Computed values

tetragonal ZrTi3As2 (space group #107) by r²SCAN -> volume 17 Å³ per atom
orthorhombic VCr2C2 (space group #63) by r²SCAN -> volume 10 Å³ per atom [observed: volume 9.27 Å³/atom (diffraction)]
Cr5Ga (space group Cmmm) by r²SCAN -> volume 13 Å³ per atom
hexagonal YZr2Al6 (space group #191) by r²SCAN -> volume 19 Å³ per atom
monoclinic Sc4N3F2 (space group #12) by r²SCAN -> volume 13 Å³ per atom
orthorhombic Y2ScIn2 (space group #71) by r²SCAN -> volume 28 Å³ per atom
orthorhombic Li2CrO4·2H2O (space group #19) by r²SCAN -> volume 10 Å³ per atom
tetragonal K2CdBr2F2 (space group #139) by r2SCAN+rVV10 -> volume 23 Å³ per atom
hexagonal Ni2InAl (space group #194) by r²SCAN -> volume 14 Å³ per atom
monoclinic Sr3In4Sn2 (space group #12) by r²SCAN -> volume 31 Å³ per atom
monoclinic BaLaI4 (space group #15) by r2SCAN+rVV10 -> volume 41 Å³ per atom [observed: volume 40.71 Å³/atom (diffraction)]
trigonal Ba2Ag6In (space group #164) by r²SCAN -> volume 25 Å³ per atom